Computed values

- Pb₂Si₃C₅ (C2), point defect v_C (q = 0) (site 3 of 3), 30-atom cell, chemical potentials of the pure elements: SCAN (remark: doubtful: it includes the strain energy of another functional's geometry) formation energy 1.35 eV
- (1 0 0) pyrite palladium diselenide surface, t_film = 15.8 Å: r2SCAN work function 5.04 eV; vs measured: PdSe2 (puckered pentagonal layered, Pbca): work function = 4.88 eV (film, 20 layers, Kelvin probe force microscopy)
- CdTeMoO₆ (P4̄2₁m), nanosheet, 1-layer: LDA ionization energy 8.37 eV
- wurtzite MgO (P63mc): PBE0 computed widest gap near the Fermi level 5.812 eV, computed gap between filled and empty levels 5.812 eV; vs measured: MgO (phase not stated): band gap = 7.8 eV (bulk value, approximate)